DFT results

According to DFT-PBEsol, SrCaSn intermetallic in F4̄3m, no. 216 has a calculated smallest direct gap of 0.529 eV.
According to DFT-PBEsol, CuAg₂SbTe₄ in I4̄2m, no. 121 (uniaxially strained by +2% along [100], zero transverse strain) has a lowest optical phonon at the zone centre (negative if imaginary) of 39.68 cm⁻¹.
According to rVV10, SnGeO3 in R3 has a formation energy of -1.56 eV/atom.
At the rVV10 level, TiP2O6F2 in P-3m1 shows a volume of 13.0 Å³/atom.
According to DFT-PBEsol, SrYAu₂Zn₂ intermetallic in C2/m, no. 12 has a lattice constant a of 7.806 Å, a lattice constant b of 4.522 Å, a lattice constant c of 7.548 Å, a density of 8.741 g/cm³, a mean distance to the nearest neighbour of 2.809 Å and a mean distance from Sr to its 14 nearest neighbours of 3.454 Å.
At the DFT (LDA) level, barium gold hydride (BaAuH₃) in R3m, no. 160 shows a formation energy of -0.46 eV/atom.
According to hybrid DFT (HSE06), rock-salt ZnO in Fm-3m (+0.75% uniaxial strain along [001]) has a calculated smallest direct gap of 3.682 eV. When unstrained ZnO (adamantine, P63mc) is measured, the band gap is 3.3 eV (300 K).
According to MACE-MPA-0+D3(BJ) (machine-learned potential), hafnium zirconium sulfide (HfZrS₄) in P3̄m1, no. 164 (under biaxial strain of +2.25% in the (0001) plane, other dimensions fixed) has an energy relative to the unstrained cell of 12.27 meV/atom and a mean in-plane stress, positive in tension of 3.745 GPa.
At the HSEsol level, lithium sulfide (LiS₈) in C2/m, no. 12 shows a density of states within about 0.4 eV of the Fermi level of 0.231 states/eV per atom.
According to DFT-PBEsol, Mg2CdZnTe4 in P-42m has an elastic Debye temperature of 183.6 K.
At the hybrid DFT (HSE06) level, LuScTa2O8 in C2 (on the lattice of YLuTa2O8) shows a calculated smallest direct gap of 5.601 eV.
At the WC level, lutetium gallium selenide (LuGaSe₂) in R3̄m, no. 166 shows a formation energy of -1.26 eV/atom.
According to DFT (r2SCAN), RhGeO₄ in Cmmm, no. 65 (uniaxially strained by +2% along [010], zero transverse strain) (remark: without LO-TO splitting) has a highest zone-center phonon frequency of 777 cm-1.
At the vdW-DF-cx level, manganese iridium oxide (MnIrO₃) in R3̄, no. 148 (remark: not the ground state) shows a net magnetic moment of 0.00 μB/atom.
At the hybrid DFT (HSE06) level, PbInN in P4/nmm shows a density of states within about 0.2 eV of the Fermi level of 0.213 states/eV per atom.
According to DFT (r2SCAN), MoC in Cmcm (at 4 GPa) has a volume of 10.9 Å³/atom.
At the HSE06+D3(BJ) level, BiN₂F₅ in Immm, no. 71 (using the SbN₂F₅ cell parameters) shows a lowest optical phonon at the zone centre (negative if imaginary) of 37.96 cm⁻¹.
According to rVV10, PtTeSe₄ in C2/m, no. 12 has a lattice constant a of 11.91 Å, a lattice constant b of 3.886 Å, a lattice constant c of 6.797 Å, a density of 6.883 g/cm³, a mean distance to the nearest neighbour of 2.631 Å and a β of the conventional cell of 101.6 °.
At the DFT (r2SCAN) level, zirconium molybdenum nitride (ZrMo₂N₃) in P6̄m2, no. 187 shows a formation energy of -0.75 eV/atom.
According to DFT-PBEsol, L12 CuAu₃ (sheared by +1.2% between the [110] and [001] axes) (remark: without LO-TO splitting) has a highest zone-center phonon frequency of 169 cm-1.
According to DFT-PBEsol, YAlO₃ (yttrium monoaluminate) in R32, no. 155 has a lowest optical phonon at the zone centre (negative if imaginary) of 124.8 cm⁻¹, a mean electronic relative permittivity of 3.974, a mean lattice thermal conductivity at 300 K of 3.106 W/(m K), a lattice thermal conductivity across the c axis at 300 K of 3.335 W/(m K), a lattice thermal conductivity along the c axis at 300 K of 2.649 W/(m K) and a mean lattice thermal conductivity at 300 K with a single isotope of each element of 3.106 W/(m K). In experiments on YAlO3 (orthorhombic distorted perovskite (Pbnm), Pnma), the electronic permittivity is 3.625 (single crystal, along b, 300 K, spectroscopic ellipsometry). In experiments on YAlO3 (orthorhombic, Pnma), the thermal conductivity is 11 W/(m K) and the thermal conductivity is 11 W/(m K) (single crystal, 300 K, undoped).
According to PET-OMat-S (machine-learned potential), Ir₅Ag intermetallic in P4/mmm, no. 123 has a highest zone-centre vibration of the computed cell of 194.8 cm⁻¹.
At the optB88-vdW level, Hf3TaS6Te2 in C2/m shows a formation energy of -1.48 eV/atom.
According to DFT (r2SCAN), GaAgSe₂O₈ in C2/m, no. 12 (under biaxial strain of -3% in the (001) plane, other dimensions fixed) has a static dielectric constant of 8.4.
According to PET-OMat-S (machine-learned potential), InB4N5 in Imm2 (at 3 GPa) has a volume of 7.4 Å³/atom.
At the mBEEF level, Ir4P4TeSe3 in R3 shows a mean electron effective mass of 0.68 m_e.
According to WC, TiNi3Al2 in P4/mmm has a density of states within about 0.2 eV of the Fermi level of 0.817 states/eV per atom.
According to MACE-MPA-0 (machine-learned potential), lead tin mercury sulfide (Pb₂Sn₂HgS₅) in Cm, no. 8 has a bulk modulus of 32 GPa.
At the DFT-PBEsol level, Cd₂SrBr₅Cl in Cm, no. 8 shows an elastic Debye temperature of 110.8 K.
According to DFT-PBEsol, B2 NiMn in Pm-3m (+1.6% uniaxial strain along [110]) has a density of states within about 0.2 eV of the Fermi level of 0.743 states/eV per atom, a mean Fermi velocity of 3.378 10⁵ m/s, a spin polarisation near the Fermi level of -60.72 %, a largest spin moment on one atom of 3.428 μB, an energy relative to the unstrained cell of -0.451 meV/atom and a uniaxial stress, positive in tension of 1.386 GPa.
At the r2SCAN+rVV10 level, SnSeTe in P63mc (remark: without LO-TO splitting) shows a highest zone-center phonon frequency of 214 cm-1.
According to DFT-PBEsol, Sc₂RhPd intermetallic in P4/mmm, no. 123 (remark: without LO-TO splitting) has a highest zone-center phonon frequency of 289 cm-1.